First-principles data

Q: What does LDA give for scandium orthoaluminate (space group Cm) (-0.8% uniaxial strain along [100])?
A: The computed smallest valence-to-conduction band gap at the same k-point is 2.969 eV.

Task: estimate the PBEsol result for WMoN$_{2}$ (tungsten molybdenum nitride) (space group P$\bar{3}$m1).
Answer: ρ 12.92 g/cm^3, ⟨d$_{NN}$⟩ 2.166 angstrom, lattice parameter along the a axis 2.832 angstrom, length of lattice vector c 5.696 angstrom and average of the 6 shortest interatomic distances from the W site 2.164 angstrom

Task: estimate the RPBE result for Mg3ZnO4 (space group Imm2) (+2% uniaxial strain along [100]).
Answer: computed smallest valence-to-conduction band gap at the same k-point 2.844 eV

Task: estimate the LDA result for Al$_{2}$Ge$_{2}$O$_{5}$ (space group P$\bar{3}$m1).
Answer: V/N 10.6 Å^3/atom

Q: What does PET-MAD-S 1.6 (machine-learned potential) give for C$_{3}$Si$_{5}$ (space group Cm)?
A: The E$_{form}$ is 0.17 eV atom⁻¹.

Task: estimate the PBEsol result for L10 GaTi (-2.4% biaxial strain in the (001) plane).
Answer: V/N 14.7 Å^3/atom

Task: estimate the PBE result for Ti (space group Fm-3m).
Answer: bulk elastic modulus 110 GPa
When Ti (P63/mmc) is measured, the bulk modulus is 106.4 GPa (polycrystal, 293 K, resonant ultrasound spectroscopy).

Task: estimate the PBEsol result for HfPtGe$_{2}$ (hafnium platinum germanide) (space group Pmn2$_{1}$) (+2% biaxial strain in the (001) plane).
Answer: electronic density of states near the Fermi level (within about 0.2 eV) 0.390 states/eV per atom

Task: estimate the PBEsol result for GaScO3 (space group Cm).
Answer: computed smallest valence-to-conduction band gap at the same k-point 3.066 eV

Q: What does AM05 give for Ga3N2As (space group I-4m2) (-4.5% biaxial strain in the (100) plane)?
A: The computed E$_{g}$ is 0.00 eV.

Q: What does SevenNet-l3i5 (machine-learned potential) give for lithium bismuthate (space group R$\bar{3}$c)?
A: The minimum optical phonon frequency ω$_{min}$ at the Γ point (imaginary modes negative) is -151.8 cm-1.

Q: What does r²SCAN give for TaNbCN (space group R3m)?
A: The E$_{form}$ is -0.97 eV atom⁻¹.

Q: What does rev-vdW-DF2 give for TiMo$_{2}$NiSi$_{4}$ (titanium molybdenum nickel silicide) (space group Pm)?
A: The electronic density of states near the Fermi level (within about 0.2 eV) is 0.500 states/eV per atom.

Task: estimate the PBEsol result for NbVN$_{2}$ (niobium vanadium nitride) (space group P$\bar{6}$).
Answer: electronic density of states near the Fermi level (within about 0.4 eV) 0.176 states/eV per atom

Task: estimate the LDA result for O$_{2}$SeSrV (space group P4/mmm) (remark: without LO-TO splitting).
Answer: highest optical phonon frequency at Γ 413 cm-1

Task: estimate the PBE result for Ge$_{3}$O$_{8}$Si (space group Imm2).
Answer: computed E$_{g}$ 1.88 eV

Q: What does revPBE give for D019 Fe3Sn (space group P63/mmc) (no spin)?
A: The electronic density of states near the Fermi level (within about 0.2 eV) is 3.096 states/eV per atom.

Task: estimate the PBE result for Ga3AlO6 (space group R3).
Answer: V/N 9.8 Å^3/atom

Q: What does PBE give for Ta$_{3}$NbCr$_{2}$N$_{6}$ (tantalum niobium chromium nitride) (space group Pm) (spins alternating (001) planes)?
A: The computed E$_{g}$ is 0.00 eV.

Q: What does PBEsol give for CdZn$_{3}$S$_{4}$ (cadmium zinc sulfide) (space group Pm)?
A: The V/N is 20.5 Å^3/atom.

Q: What does rev-vdW-DF2 give for 2H-plumbous iodide (+3% biaxial strain in the (0001) plane, other dimensions held) (remark: without LO-TO splitting)?
A: The highest optical phonon frequency at Γ is 102 cm-1.
Measurements on PbI2 (layered hexagonal, P-3m1) find a highest zone-centre phonon of 94.1 cm⁻¹ (film, 300 K, Raman).

Task: estimate the PET-OMAD-S (machine-learned potential) result for the Nb-W compound NbW$_{6}$ (space group C2/m) (+3% biaxial strain in the (001) plane).
Answer: strain energy 37.42 meV per atom and direction-averaged in-plane stress σ$_{ip}$ (positive for tension) 12.37 GPa

Q: What does mBJ give for Cd8S5Se3 (space group Pm) (+1% uniaxial strain along [001])?
A: The computed smallest valence-to-conduction band gap at the same k-point is 2.305 eV.

Task: estimate the EAM (force field) result for the Co-Ag-Cu compound CoAgCu$_{2}$ (space group R3m).
Answer: bulk elastic modulus 128 GPa

Task: estimate the PBE+D3(BJ) result for Bi$_{3}$SeTe$_{2}$ (space group P$\bar{3}$m1) (on the lattice of Bi3Te2S).
Answer: ⟨d$_{NN}$⟩ 3.020 angstrom and average of the 3 shortest interatomic distances from the Se site 2.882 angstrom

Task: estimate the PBE result for CGeSi$_{2}$ (space group P$\bar{4}$m2) (+2% uniaxial strain along [110], other dimensions held).
Answer: strain energy 3.895 meV per atom and uniaxial stress (tension positive) 4.113 GPa

Q: What does MACE-MPA-0 (machine-learned potential) give for NaLiCo$_{2}$O$_{4}$ (sodium lithium cobalt oxide) (space group P2/m) (remark: without LO-TO splitting)?
A: The highest optical phonon frequency at Γ is 532 cm-1.

Task: estimate the PBE result for Ga$_{5}$AlN$_{6}$ (gallium aluminum nitride) (space group R3) (+0.8% uniaxial strain along [0001]).
Answer: lattice parameter along the a axis 5.539 angstrom, length of lattice vector c 15.76 angstrom, ρ 5.469 g/cm^3, ⟨d$_{NN}$⟩ 1.943 angstrom, shortest Al–neighbor distance in the first coordination shell 1.908 angstrom and largest Al–ligand distance in the first coordination shell 1.926 angstrom

Q: What does MACE-MPA-0 (machine-learned potential) give for Sr$_{2}$ZrHfO$_{6}$ (strontium zirconium hafnium oxide) (space group Pmm2)?
A: The G$_{VRH}$ is 59.92 GPa, the E$_{Hill}$ is 157.6 GPa, the isotropic Poisson ratio (VRH) is 0.315, the polycrystalline longitudinal elastic wave velocity v$_{l}$ is 5.995 km s⁻¹, the polycrystalline shear wave velocity is 3.117 km s⁻¹ and the elastic-constant Debye temperature T$_{D}$ is 425.3 K.

Q: What does GW (G0W0 from PBE) give for rock-salt lead monoselenide (space group Fm$\bar{3}$m)?
A: The computed smallest valence-to-conduction band gap at the same k-point is 0.444 eV.
Experimentally, PbSe (Fm-3m) has a smallest direct gap of 0.29 eV (rocksalt, 300 K).

Task: estimate the PBEsol result for HfV$_{2}$Si$_{3}$ (hafnium vanadium silicide) (space group Cmmm).
Answer: ρ 7.179 g/cm^3, ⟨d$_{NN}$⟩ 2.503 angstrom, lattice parameter along the a axis 3.499 angstrom, cell length b 4.355 angstrom, length of lattice vector c 11.07 angstrom and average of the 12 shortest interatomic distances from the V site 2.680 angstrom

Q: What does GFN1-xTB (tight binding) give for SnSi$_{3}$ (tin silicide) (space group C2/m)?
A: The V/N is 23.9 Å^3/atom.